{"formula": "KNaPaF₆", "sg": "P3̄, #147", "xc": "HSE06 hybrid DFT", "computed lowest direct bandgap [eV]": 3.42}
{"formula": "Ag₂PtI₆", "sg": "P3̄1m, #162", "xc": "HSE06 hybrid DFT", "computed lowest direct bandgap [eV]": 1.38, "computed electronic band gap Eg with SOC included [eV]": 1.15, "computed smallest direct gap including spin–orbit coupling (SOC) [eV]": 1.37}
{"formula": "LiAs", "sg": "P2₁/c, #14", "xc": "GW (G0W0@r2SCAN)", "computed lowest direct bandgap [eV]": 1.43, "spectral weight of the quasiparticle peak at the VBM": 0.75, "Z(CBM)": 0.76, "computed electronic band gap Eg with SOC included [eV]": 1.19, "computed smallest direct gap including spin–orbit coupling (SOC) [eV]": 1.43}
{"formula": "Fr4RuO5", "sg": "I4", "xc": "HSE06 hybrid DFT", "computed lowest direct bandgap [eV]": 1.76, "computed electronic band gap Eg with SOC included [eV]": 1.69, "computed smallest direct gap including spin–orbit coupling (SOC) [eV]": 1.75}
{"formula": "TmScO₂Te", "sg": "P2₁/m, #11", "xc": "HSE06 hybrid DFT", "remark": "4f levels left out", "computed lowest direct bandgap [eV]": 2.98, "computed electronic band gap Eg with SOC included [eV]": 2.01, "computed smallest direct gap including spin–orbit coupling (SOC) [eV]": 2.88}
{"formula": "SrTiO₃", "sg": "Imma, #74", "experiment": "SrTiO3 (Pm-3m): band gap 3.2 eV (powder, photoelectrochemical photocurrent spectrum); SrTiO3 (cubic perovskite): smallest direct gap 3.75 eV (298 K, Gamma-Gamma)", "xc": "HSE06 hybrid DFT", "computed lowest direct bandgap [eV]": 3.38, "computed electronic band gap Eg with SOC included [eV]": 3.36}
{"formula": "CaC2", "sg": "I4/mmm", "xc": "GW (G0W0@r2SCAN)", "computed lowest direct bandgap [eV]": 4.73, "spectral weight of the quasiparticle peak at the VBM": 0.76, "Z(CBM)": 0.82}
{"formula": "Zn2InSbO6", "sg": "R3", "xc": "HSE06 hybrid DFT", "computed lowest direct bandgap [eV]": 3.09, "computed electronic band gap Eg with SOC included [eV]": 3.08, "computed smallest direct gap including spin–orbit coupling (SOC) [eV]": 3.08}
{"formula": "Li(N₂H₄)₂(BH₄)", "sg": "Pca2₁, #29", "xc": "HSE06 hybrid DFT", "computed lowest direct bandgap [eV]": 7.19, "computed electronic band gap Eg with SOC included [eV]": 7.14}
{"formula": "K4AsBr", "sg": "I41/amd", "xc": "r2SCAN+rVV10", "computed lowest direct bandgap [eV]": 0.52}
{"formula": "Ca₄MnFe₃O₁₀", "sg": "P2₁/c, #14", "xc": "HSE06 hybrid DFT", "computed lowest direct bandgap [eV]": 2.83}
{"formula": "RbAu₂PS₄", "sg": "I222, #23", "xc": "HSE06 hybrid DFT", "computed lowest direct bandgap [eV]": 2.46, "computed electronic band gap Eg with SOC included [eV]": 2.24, "computed smallest direct gap including spin–orbit coupling (SOC) [eV]": 2.32}
{"formula": "ordered Cd₀.₂Zn₀.₈Se", "sg": "I4̄m2, #119", "experiment": "Cd0.2Zn0.8Se (alloy, zincblende, F-43m): band gap 2.37 eV (film, 300 K, spectroscopic ellipsometry)", "xc": "GW (G0W0@r2SCAN)", "computed lowest direct bandgap [eV]": 2.38, "spectral weight of the quasiparticle peak at the VBM": 0.78, "Z(CBM)": 0.81, "computed electronic band gap Eg with SOC included [eV]": 2.27, "computed smallest direct gap including spin–orbit coupling (SOC) [eV]": 2.27}
{"formula": "SrSmCuSe₂S", "sg": "Cmcm, #63", "xc": "HSE06 hybrid DFT", "remark": "4f levels left out", "computed lowest direct bandgap [eV]": 2.21}
{"formula": "Tl₂SrUSe₄", "sg": "P2/m, #10", "xc": "HSE06 hybrid DFT", "computed lowest direct bandgap [eV]": 2.06}
{"formula": "C12H8O4Pb", "sg": "C2/c", "xc": "HSE06 hybrid DFT", "computed lowest direct bandgap [eV]": 2.81, "computed electronic band gap Eg with SOC included [eV]": 2.73, "computed smallest direct gap including spin–orbit coupling (SOC) [eV]": 2.80}
{"formula": "Rb₃Sr₂RhO₆", "sg": "C2/m, #12", "xc": "r2SCAN meta-GGA", "computed lowest direct bandgap [eV]": 0.32}
{"formula": "K₂Ge₂Se₅", "sg": "P2₁/m, #11", "xc": "HSE06 hybrid DFT", "computed lowest direct bandgap [eV]": 2.94, "computed electronic band gap Eg with SOC included [eV]": 2.90}
{"formula": "FrAgAu₂S₂", "sg": "C2/m, #12", "xc": "r2SCAN+rVV10", "computed lowest direct bandgap [eV]": 1.92, "computed electronic band gap Eg with SOC included [eV]": 1.68, "computed smallest direct gap including spin–orbit coupling (SOC) [eV]": 1.81}
{"formula": "TlCuPaTe₃", "sg": "Cmcm, #63", "xc": "HSE06 hybrid DFT", "computed lowest direct bandgap [eV]": 1.80}
{"formula": "AlNSBr₃", "sg": "P2₁/c, #14", "xc": "HSE06 hybrid DFT", "computed lowest direct bandgap [eV]": 2.69, "computed electronic band gap Eg with SOC included [eV]": 2.62}
{"formula": "C7H4CuN4O3", "sg": "P-1", "xc": "HSE06 hybrid DFT", "computed lowest direct bandgap [eV]": 2.51}
{"formula": "RbBe2B2O4(BO3)", "sg": "Pmn21", "xc": "HSE06 hybrid DFT", "computed lowest direct bandgap [eV]": 6.77, "computed electronic band gap Eg with SOC included [eV]": 6.66}
{"formula": "Ca3Ni2O7", "sg": "Cmc21", "xc": "HSE06 hybrid DFT", "computed lowest direct bandgap [eV]": 0.40}